First-principles data

formula; space group; case; method; remark; result; measured
layered hexagonal (held flat) AlN with B on 4.17% of the cation sites; -; clamped to the wurtzite phase's (0001) plane at -2% biaxial strain, one quasi-random Al46B2N48 cell; PBEsol; not checked against measurements; "lattice constant a 3.029 Å; lattice constant c 4.630 Å"; -
L12 LaSn3; Pm-3m; -; RPBE; -; lattice constant a 4.864 Å; a = 4.769 Å
bulk fcc Pd; -; stress-free; r2SCAN+rVV10; not checked against measurements; lattice constant a 3.899 Å; -
Ca3Sn2O7 member of the Ruddlesden-Popper homologous series; -; stress-free, space group Cmc21, the ideal Ruddlesden-Popper cell's axes a ≤ b; LDA; this method missed its lab check; "lattice constant a 3.947 Å; lattice constant b 3.947 Å; lattice constant c 19.367 Å; volume per formula unit 150.78 Å³"; -